lithium thulium oxide in I41/amd; r²SCAN (remark: 4f levels left out); computed least direct gap 5.21 eV
AcPO4 in I41/a; HSE06; computed least direct gap 7.60 eV
Sr2Mg7As6 in R-3; HSE06; computed least direct gap 1.98 eV
lead(II) tellurite in P21/m; r2SCAN+rVV10; computed least direct gap 2.73 eV
indium(II) telluride in R3m; HSE06; computed least direct gap 1.10 eV [experimental value: InTe (I4/mcm): band gap 0.22 eV (polycrystal, optical absorption)]
CsWO3(IO3) in Pna21; HSE06; computed least direct gap 4.30 eV
Bi3Te4I in R3m; HSE06+D3; computed least direct gap 0.92 eV; density 7.78 g/cm³; energy above competing phases 3 meV/atom
RuP8 in C2/m; HSE06; computed least direct gap 0.69 eV
PtGeO4 in P2/m; HSE06; computed least direct gap 1.41 eV
SrCaSi in Pnma; HSE06; computed least direct gap 0.86 eV; density 2.55 g/cm³; energy above competing phases 57 meV/atom
NaLi2H3 in P-3m1; HSE06; computed least direct gap 4.87 eV
Cu3TaPdTe4 in Cm; HSE06; computed least direct gap 0.59 eV
Ca3SiO in P63/mmc; HSE06; computed least direct gap 0.95 eV; density 2.60 g/cm³; energy above competing phases 23 meV/atom [experimental value: Ca3SiO (Pnma): band gap 0.87 eV (powder, diffuse reflectance)]
KNaLuF5 in Ama2; HSE06; computed least direct gap 8.49 eV
LiSb5S8 in P-1; HSE06; computed least direct gap 1.89 eV; computed band gap with spin-orbit coupling 1.76 eV
KTl2BiCl6 in R-3; HSE06; computed least direct gap 4.93 eV